Simulation summary

At the PET-OMAD-S (machine-learned potential) level, orthorhombic AlGaN2 in Pmn2_1, no. 31 shows a volume per atom of 11 Å³ per atom.

According to r²SCAN, an ultrathin sheet of copper dichloride (CuCl2) (remark: doubtful) has an ionisation energy of 7.1 eV.

According to PBE, tetragonal GaInHgTe4 in I-4, no. 82 (biaxial ε∥ = +1.5%, (001) plane) (remark: without LO-TO splitting) has an ω_max(Γ) of 193 1/cm.

According to PBEsol, rhombohedral InAl2GaO6 in R3, no. 146 (shear strain of +1.5% between the [1-100] and [0001] directions) (remark: doubtful) has a hole eff. mass (directional harmonic avg.) of 1.812 m_e.

According to MS2, HfN in P63/mmc has a volume per atom of 11 Å³ per atom. As measured, HfN (Fm-3m) has a volume of 11.53 Å³/atom (diffraction).

According to PBEsol, rhombohedral Sn3TiSe8 in R-3m, no. 166 has a volume per atom of 25 Å³ per atom.

According to PBEsol, tetragonal TiZrSr2O6 in P4/mmm, no. 123 (P4/mmm ordering, 67% unlike pairs) has a ρ of 5.272 g/cm3 and an average nearest-neighbor distance of 2.140 Å.

According to LAK, ScRuGe in P-62m has a volume per atom of 17 Å³ per atom.